## gallium sulfide GaS [R3m, rhombohedral], on the lattice of GaSe
PBE+D3(BJ) results
remark: without LO-TO splitting
ω_max(Γ): 332 cm-1
measured: GaS (3-layer polytype, R3m): highest zone-centre phonon 358.7 cm⁻¹ (nanostructure, Raman)

## spinel VMg2O4, spins ferromagnetic
LDA results
spin polarization ratio near the Fermi energy: 99.59 %
largest local spin magnetic moment μ_spin: 1.044 Bohr magnetons

## InS [R3m]
PET-OMAD-S+D3(BJ) (machine-learned potential) results
remark: without LO-TO splitting
ω_max(Γ): 300 cm-1
measured: InS (Pnnm): highest zone-centre phonon 317.6 cm⁻¹ (single crystal, 300 K, Raman scattering)

## Mo3S5Te, 2D sheet, +1% biaxial strain in its plane
PBE results
remark: doubtful
electron affinity (EA): 3.87 eV

## 4H-Si
PET-MAD-S 1.6 (machine-learned potential) results
average volume per atom: 20.2 A^3/atom
measured: Si (Fd-3m): volume 20.02 Å³/atom (298 K, diffraction)

## cubic WO3, -1.5% uniaxial strain along [110], other dimensions held
PET-OMAD-S (machine-learned potential) results
E_strain: 3.895 meV per atom
longitudinal stress in uniaxial tension (+) or compression (−): -6.082 GPa

## rubidium indium bromide RbInBr4 [P21/c, monoclinic]
PBEsol results
compression modulus: 16 GPa

## ordered Hf0.5Zr0.5Se2 [R-3m, rhombohedral], at 6 GPa
PBEsol results
density of states N(E) averaged over approximately EF ± 0.2 eV: 0.360 states/eV per atom

## intermetallic LaPtAl3 [I4mm, tetragonal]
PBE results
crystallographic density Dx: 6.683 g/cm^3
⟨dNN⟩: 2.642 Å
unit-cell edge length a: 4.375 Å
unit-cell parameter c: 10.77 Å
mean bond length between the Pt site and its 5 nearest neighbours: 2.504 Å

## silver bismuth oxide AgBiO2 [C2/c, monoclinic]
r2SCAN results
remark: without LO-TO splitting
ω_max(Γ): 418 cm-1

## ordered Sn0.25Ge0.25Si0.5O2 [Pmmm, orthorhombic], +1% uniaxial strain along [010]
PBEsol results
CBM effective mass: 0.29 mₑ

## ordered GaP0.25As0.75 [Amm2, orthorhombic]
PBEsol+SOC results
CBM effective mass: 0.03 mₑ
measured: GaP0.25As0.75 (alloy, F-43m): electron mass 0.15 m_e (5.7e+18 carriers per cm³, 300 K, n-type, reflectivity and Faraday rotation)

## PbCsBr2I [Amm2, orthorhombic]
PBEsol results
distance from I to its farthest first-shell neighbor: 3.149 Å

## AlAgCu2 [P-3m1]
PBEsol results
compression modulus: 130 GPa

## Al2InP2As [P3m1, trigonal], +1.12% shear strain between [1-100] and [11-20]
HSEsol results
calculated energy gap: 1.30 eV

## aluminum antimonide AlSb [F-43m, cubic]
PBE results
average volume per atom: 30.3 A^3/atom
measured: volume 28.86 Å³/atom (diffraction)